DFT results

r²SCAN+U gives CsMnF4 (space group P3) (remark: the magnetic order is undecided) a site magnetic moment (max.) of 3.27 μB, a spontaneous magnetization of 0.36 T and an energy change from FM to the most stable non-FM ordering of 0.0 meV per magnetic atom. In the lab, CsMnF4 (phase not stated) shows an ordered moment of 4.04 μB (powder, for Mn, neutron diffraction).
r²SCAN+U gives F3Ir2MnO5Rh (space group Pmn2_1) a site magnetic moment (max.) of 4.23 μB, a spontaneous magnetization of 0.00 T, an abs(P(EF)) of 0.0 % and an energy change from FM to the most stable non-FM ordering of -11 meV per magnetic atom.
DFT-r2SCAN gives La12Mn2Ag3Zn2 (space group Immm) a site magnetic moment (max.) of 3.41 μB, a spontaneous magnetization of 0.00 T, an abs(P(EF)) of 0.0 % and an energy change from FM to the most stable non-FM ordering of -57.2 meV per magnetic atom.
r²SCAN+U gives F6LiMoNa2 (space group P2_1/c) (remark: the magnetic order is undecided) a site magnetic moment (max.) of 1.74 μB, a spontaneous magnetization of 0.30 T and an energy change from FM to the most stable non-FM ordering of 0.0 meV per magnetic atom.
r²SCAN+U gives CrCu2F9 (space group P-3c1) a site magnetic moment (max.) of 2.18 μB and a spontaneous magnetization of 0.00 T.
r²SCANh predicts that CoCuO3 (space group R32) has a site magnetic moment (max.) of 1.02 μB, a spontaneous magnetization of 0.53 T and an energy change from FM to the most stable non-FM ordering of 37 meV per magnetic atom.
DFT-PBE predicts that Cl2Fe2O4Sr3 (space group I4/mmm) has a site magnetic moment (max.) of 3.04 μB, a spontaneous magnetization of 0.00 T, an abs(P(EF)) of 0.0 % and an energy change from FM to the most stable non-FM ordering of -16 meV per magnetic atom. As measured, it has an ordered moment of 2.82 μB (for Fe).
DFT-r2SCAN predicts that CaFMnP (space group P4/nmm) has a site magnetic moment (max.) of 3.61 μB, a spontaneous magnetization of 0.00 T and an energy change from FM to the most stable non-FM ordering of -544 meV per magnetic atom.
r²SCAN+U predicts that MnVF5 (space group C2/c) has a site magnetic moment (max.) of 4.19 μB, a spontaneous magnetization of 0.00 T and an energy change from FM to the most stable non-FM ordering of -1 meV per magnetic atom.
DFT-r2SCAN predicts that AlFe6Si (space group P4/mmm) has a site magnetic moment (max.) of 2.71 μB, a spontaneous magnetization of 1.79 T, an abs(P(EF)) of 41 % and an energy change from FM to the most stable non-FM ordering of 55 meV per magnetic atom. Measurements on Fe3Al0.5Si0.5 (alloy, Fm-3m) find a saturation moment per atom of 1.18 μB (spontaneous magnetisation at 300 K, vibrating sample magnetometer).
DFT-r2SCAN predicts that InRh2Zr (space group Fm-3m) (remark: the magnetic order is undecided) has a site magnetic moment (max.) of 0.22 μB, a spontaneous magnetization of 0.08 T, an abs(P(EF)) of 14 % and an energy change from FM to the most stable non-FM ordering of 3 meV per magnetic atom.
DFT-PBE predicts that Br6Cr2Cs3I3 (space group R3m) has a site magnetic moment (max.) of 2.78 μB, a spontaneous magnetization of 0.00 T and an energy change from FM to the most stable non-FM ordering of -1 meV per magnetic atom.
DFT-r2SCAN gives TcMn6Ir6 (space group Cmcm) a site magnetic moment (max.) of 3.74 μB, a spontaneous magnetization of 0.00 T, an abs(P(EF)) of 0.0 % and an energy change from FM to the most stable non-FM ordering of -135 meV per magnetic atom.
DFT-r2SCAN gives Co16Si7W6 (space group Fm-3m) a site magnetic moment (max.) of 1.15 μB and a spontaneous magnetization of 0.60 T.
r²SCAN+U gives Ba2CoO3 (space group P4/nmm) a site magnetic moment (max.) of 2.49 μB, a spontaneous magnetization of 0.00 T and an energy change from FM to the most stable non-FM ordering of -37 meV per magnetic atom.
PBE+U gives Ac2NiO6Pd (space group R-3) a site magnetic moment (max.) of 1.67 μB, a spontaneous magnetization of 0.00 T and an energy change from FM to the most stable non-FM ordering of -23 meV per magnetic atom.